C14H18F2N6O6 (P-1): theory against experiment

Volume. Calculations give 8.72 Å³/atom with r2SCAN+rVV10. Experiment gives 9.21 Å³/atom (100 K, diffraction).